r2SCAN gives ScGa2AlN4 (P3m1) (+3.6% biaxial strain in the (0001) plane, other dimensions held) a me* of 0.21 m_0.
r²SCAN+D3(BJ) gives ordered AlSe0.75S0.25 (Cm, no. 8) (fixed Ga4Se3S cell) (remark: doubtful) a me* of 0.44 m_0.
PBE+D3(BJ) predicts that 3R-MoSSe (+2% strain applied along the [11-20] axis) (remark: doubtful) has a me* of 0.63 m_0.
r²SCAN+D3(BJ) predicts that Sb2S2Te (I41md, no. 109) has a me* of 1.32 m_0.
GFN1-xTB (tight binding) gives TiO2 (P3221, no. 154) (ε_biax = -2.4% in the (11-20) plane) a me* of 2.14 m_0. As measured, unstrained TiO2 (anatase, I41/amd) has an electron mass of 1 m_e (approximate).
PBE+D3 predicts that AlCl3 (C2/m) (-1.2% biaxial strain in the (001) plane) has a me* of 1.21 m_0.
mBJ predicts that GeSiO4 (P21) (-0.8% uniaxial strain along [001]) has a me* of 0.73 m_0.
PBEsol predicts that K3Sb2Cl9 (P321, no. 150) (ε_biax = +3% in the (0001) plane) has a me* of 0.90 m_0.
GFN1-xTB (tight binding) predicts that ordered WSe0.25S1.75 (Cm, no. 8) (remark: doubtful) has a me* of 0.80 m_0.
PBEsol gives tetragonal Ruddlesden-Popper Sr3Hf2O7 (I4/mmm) a me* of 0.49 m_0.
LDA gives InBAl2As4 (Pm, no. 6) (-2.4% strain applied along the [100] axis) (remark: doubtful) a me* of 0.26 m_0.
PBE+D3 gives zinc-blende GaAs (F-43m) (remark: doubtful: the gap is so narrow that the bands may be inverted) a me* of 0.02 m_0. Experiment gives GaAs (F-43m) an electron mass of 0.067 m_e (zinc blende, literature value).
PBEsol gives MgZnO2 (C2/m) (-1.5% biaxial strain in the (001) plane) a me* of 0.27 m_0.
GFN1-xTB (tight binding) gives GeSi7 (R3m) (+1.5% uniaxial strain along [0001]) (remark: doubtful: the gap is so narrow that the bands may be inverted) a me* of 0.31 m_0.
PBEsol+U gives BaCaHf2O6 (Fm-3m) (on the lattice of BaCaTi2O6) a me* of 0.43 m_0.
PBEsol gives a 2D sheet of TlI (in-plane strain: +1%, biaxial) a me* of 0.24 m_0.
PBEsol gives T2-MgAl2C2 (P-3m1) (-1.6% biaxial strain in the (11-20) plane) a me* of 0.36 m_0.
LDA predicts that ordered Sc0.5In0.25Al0.25N (P2/m, no. 10) (+0.75% strain applied along the [001] axis) has a me* of 0.50 m_0.
GLLB-SC gives Sn2HfS6 (P-3m1, no. 164) (ε_biax = -1% in the (0001) plane) a me* of 0.53 m_0.
PBE predicts that ordered TiPtSi0.5Ge0.5 (P-4m2, no. 115) (biaxially strained by +1.6% in the (001) plane, cell otherwise fixed) (remark: doubtful) has a me* of 0.55 m_0.
PBEsol gives TaNbO5 (Pm, no. 6) (-2.25% strain applied along the [100] axis) (remark: doubtful) a me* of 0.53 m_0.
PBE predicts that Ba2ScTaO6 (Amm2, no. 38) (+1% [010] uniaxial strain, lateral dimensions fixed) has a me* of 0.82 m_0.
PBEsol gives ordered PbHf0.5Ti0.5O3 (P4/mmm, no. 123) (remark: doubtful) a me* of 0.73 m_0.
PBE predicts that ordered SnS1.25Se0.75 (Cm, no. 8) has a me* of 0.37 m_0.